First-principles data

MACE-MPA-0 (machine-learned potential) predicts that orthorhombic magnesium silicon nitride (Pna21, no. 33) has a volume of 10.9 Å³/atom.
PBE gives δ-titanium dihydride (Fm-3m, no. 225) a volume of 7.2 Å³/atom. Experimentally, it has a volume of 7.25 Å³/atom (diffraction).
LDA gives LaYI6 (R3) a volume of 41.1 Å³/atom.
PET-OMat-S (machine-learned potential) gives NbCrAlC (P-6m2, no. 187) a volume of 13.1 Å³/atom.
r2SCAN predicts that Pb3ZrTi2O9 (Pm, no. 6) has a volume of 13.4 Å³/atom.
PBE predicts that MnSnSbAsO8 (Cm, no. 8) has a volume of 14.1 Å³/atom.
PBE+D3(BJ) predicts that 6R-tantalum(IV) sulfide (R3m, no. 160) has a volume of 18.4 Å³/atom. As measured, TaS2 (Fmm2) has a volume of 35.06 Å³/atom (diffraction).
MACE-MPA-0 (machine-learned potential) gives Cu3In2AlO6 (C2/m, no. 12) a volume of 12.9 Å³/atom.
PBEsol gives NbV2MoO6 (R3, no. 146) (remark: doubtful) a volume of 10.3 Å³/atom.
CHGNet 0.3.0 (machine-learned potential) gives Mn2AlAs (P21, no. 4) a volume of 13.1 Å³/atom.
r2SCAN gives ordered In0.5Ga0.5P0.5As0.5 (Pmm2, no. 25) a volume of 24.2 Å³/atom.
PW91 predicts that NaLi3H4 (Pm-3m) has a volume of 9.9 Å³/atom.
MACE-MPA-0 (machine-learned potential) predicts that Zn6TeSO4 (Cm, no. 8) has a volume of 15.5 Å³/atom.
PET-OMat-S (machine-learned potential) predicts that Sc3In2GaN6 (C2/m, no. 12) has a volume of 11.8 Å³/atom.
MACE-MPA-0 (machine-learned potential) predicts that CoNiSi4 (P4/nmm, no. 129) has a volume of 13.2 Å³/atom.
PBEsol predicts that scandium tantalate (P21, no. 4) has a volume of 10.8 Å³/atom.